Computed values

CsCl-type CsBr (Pm-3m) | r2SCAN0 | static dielectric constant: 6.9 [expt.: static permittivity = 6.67]
CdI2-type MgI2 (P-3m1) | DFT-PBEsol | lattice constant a: 4.129 Å | lattice constant c: 7.026 Å [expt.: a = 4.14, c = 6.9 Å (CdI2 type)]
willemite-type Zn2GeO4 | revPBE+D3 | formation energy: -1.45 eV/atom
rocksalt AgBr (Fm-3m) | r2SCANh (remark: of the electrons alone, at long wavelengths) | refractive index: 2.20 | birefringence: 0.000 [expt.: refractive index = 2.2 (at 10000 nm)]
rock-salt BaO (Fm-3m) | PBE0 | bulk modulus: 76 GPa [expt.: bulk modulus = 72 GPa (rock salt, 280 K, adiabatic, Hill average of single-crystal constants, ultrasonic pulse)]
wurtzite CdS (P63mc) | BLYP | volume: 27.5 Å³/atom [expt.: volume = 25.12 Å³/atom (diffraction)]
PdCrO2 (R-3m) | MS2, Reuss's bound, as under hydrostatic pressure | bulk modulus: 177 GPa
monoclinic GeP (C2/m), on the r2SCAN+rVV10 structure | QSGW | calculated band gap: 1.38 eV [expt.: band gap = 0.9 eV]
pyrite-type MnS2 | vdW-DF3-opt2 | elastic constant C33: 362 GPa | elastic constant C44: 79.8 GPa | elastic constant C66: 79.8 GPa
Th2Se5 (Pbcn) | RPBE | formation energy: -1.44 eV/atom
CaZn2 (Imma) | PET-MAD, Reuss's bound at 300 K, on a structure that the potential relaxed and DFT didn't | bulk modulus: 44 GPa
HfAg (P4/nmm) | DFT-r2SCAN | cohesive energy: 4.73 eV per atom
chalcopyrite AgAlSe2 | DFT (LDA) | lattice constant a: 5.827 Å | lattice constant c: 10.976 Å [expt.: a = 5.968 Å]
SmBiW2O9 (Pnma) | r2SCAN+D3 | formation energy: -2.52 eV/atom
W (Im-3m) | vdW-DF2 | elastic constant C33: 453 GPa | elastic constant C44: 126 GPa | elastic constant C66: 126 GPa [expt.: C44 = 152 GPa (cubic, single crystal)]
rocksalt KBr (Fm-3m) | MS2 | bulk modulus: 16 GPa [expt.: bulk modulus = 14.8 GPa]
GdNi (Cmcm) | r2SCAN0 | formation energy: -0.17 eV/atom [expt.: formation enthalpy = -60 kJ/mol (298 K, high temperature calorimetry)]
YbB6 (Pm-3m) | PBE+D3 | magnetic moment: 0.00 μB/atom
YbCl2 (Pbca) | B3LYP | calculated least direct gap: 3.45 eV
corundum-type Mg4Ta2O9 | r2SCAN0 (remark: the highest polar mode's) | TO phonon at Γ: 795 cm⁻¹
B1 ZrC | RPBE | isotropic shear modulus: 157 GPa | isotropic Young's modulus: 378 GPa | isotropic Poisson's ratio: 0.205 | elastic constant C11: 438 GPa | elastic constant C12: 101 GPa | elastic constant C13: 101 GPa [expt.: shear modulus = 162 GPa, Young's modulus = 414 GPa (cubic), Poisson's ratio = 0.196, C11 = 472 GPa (single crystal, 298 K, carbon-deficient, ZrC0.89 to ZrC0.94), C12 = 98.7 GPa (rock salt, single crystal)]
rocksalt CrN (Fm-3m) | HSE06+D3 | highest phonon at Γ with LO-TO splitting: 721 cm⁻¹ | LO phonon at Γ: 721 cm⁻¹
WCl4 (C2/m) | rVV10 | lattice constant a: 11.709 Å | lattice constant b: 6.526 Å | lattice constant c: 8.113 Å | cell angle β: 131.43 degrees [expt.: a = 11.782, b = 6.475, c = 8.062 Å (single crystal, single-crystal X-ray diffraction, on the paper's own axes)]
YAG (Y3Al5O12) (Ia-3d) | BLYP | elastic constant C33: 290 GPa | elastic constant C44: 105 GPa | elastic constant C66: 105 GPa [expt.: C44 = 115 GPa (cubic)]